First-principles data

| Formula | Space group | Functional | Result | measured |
|---|---|---|---|---|
| NdNiSb2 | P4/nmm | r2SCAN meta-GGA | crystallographic density D_x 7.85 g/cc; energy above the convex hull of competing phases 43 meV per atom; density of states at the Fermi level 0.58 per eV per atom | - |
| orthorhombic BaGaLaO4 | No. 19 | Meep, on r2SCAN with the gap of HSE06 | ER of the wire-grid polarizer (WGP) at 193 nm 8.6 dB; wire-grid transmittance T at λ = 193 nm 41 % | - |
| CaBi2O5 | Pbca | r2SCAN+rVV10 | compression modulus 84 GPa | - |
| Bi2NiO6 | P42/mnm | HSE06, on the structure from r2SCAN+U | ion-clamped dielectric constant from the HSE06 hybrid functional 6.17 | - |
| rhombohedral Cu3NaS3 | No. 148 | r2SCAN meta-GGA | compression modulus 46 GPa | - |
| orthorhombic AlFe6Ga | No. 65 | r2SCAN meta-GGA | E_f -0.15 eV per atom | - |
| orthorhombic Ag5Ga5Sr2 | No. 47 | anisotropic Eliashberg theory in PBEsol | superconducting transition temperature from anisotropic Eliashberg theory 2.1 K | - |
| monoclinic Ba5O6Y | No. 12 | r2SCAN, from the optical spectrum | Drude plasma energy ħω_p 2.58 eV | - |
| δ′-NTi2 | - | r2SCAN meta-GGA | atomic volume 12.6 Å^3/atom | volume 12.58 Å³/atom (diffraction) |
| hexagonal Hg3Pr7 | No. 186 | r2SCAN meta-GGA | crystallographic density D_x 8.00 g/cc; energy above the convex hull of competing phases 45 meV per atom; density of states at the Fermi level 0.96 per eV per atom | - |
| (011)-oriented orthorhombic Al2CaSe4 surface | No. 66 | r2SCAN+rVV10 | surface energy per unit area 0.31 J/m^2 | - |
| (103)-oriented tetragonal Ge2LaNb2 surface | No. 139 | r2SCAN meta-GGA | work function 3.36 eV | - |
| orthorhombic MgO6Ta2 | No. 60 | HSE06 hybrid DFT | lattice contribution to the thermal conductivity at 300 K, maximum over all directions (Boltzmann transport, HSE06) 5.74 W m-1 K-1 | - |
| orthorhombic RhW | No. 51 | DFT (PBEsol) | shear modulus G 164 GPa; Young's modulus (Y) 420 GPa | - |
| trigonal BaSn2 | No. 164 | r2SCAN meta-GGA | shear modulus G 22 GPa; Young's modulus (Y) 55 GPa | - |
| monoclinic Mg2N3Nb | No. 15 | r2SCAN meta-GGA | aa component of the lattice thermal conductivity tensor at 300 K (BTE with r2SCAN force constants) 27.28 W m-1 K-1; component of the lattice thermal conductivity tensor along b at 300 K (DFT-r2SCAN, BTE) 13.96 W m-1 K-1; lattice thermal conductivity along [001] at 300 K obtained by solving the BTE with r2SCAN force constants 27.06 W m-1 K-1; phonon mean free path at 50% cumulative lattice thermal conductivity at 300 K (BTE, r2SCAN) 107.3 nm; isotopically pure average lattice thermal conductivity at 300 K (r2SCAN, BTE) 20.22 W m-1 K-1; four-phonon contribution to the total scattering rate of heat-carrying phonons at 300 K (BTE, r2SCAN) 4.3 % | - |